With PBEsol, we obtain for B2 AuZn (space group Pm-3m) a bulk modulus B of 143 GPa. Experiment gives it a bulk modulus of 122 GPa (neutron scattering in a pressure cell).
Calculations on zinc-blende GaAs (space group F-43m) (ε_biax = +1.5% in the (001) plane) with GW (G₀W₀@PBE) yield a theoretical minimum direct energy gap of 1.087 eV. Measurements on unstrained GaAs (cubic, F-43m) find a band gap of 1.4 eV (298 K).
With HSE06@PBE, we obtain for NiAs-type MgSe (space group P6_3/mmc) a theoretical minimum direct energy gap of 3.465 eV. Measurements on MgSe (zinc blende, F-43m) find a band gap of 4.05 eV (300 K).
Calculations on WMoBSi (space group P3m1) with r2SCAN yield a V/N of 13 Å3/atom.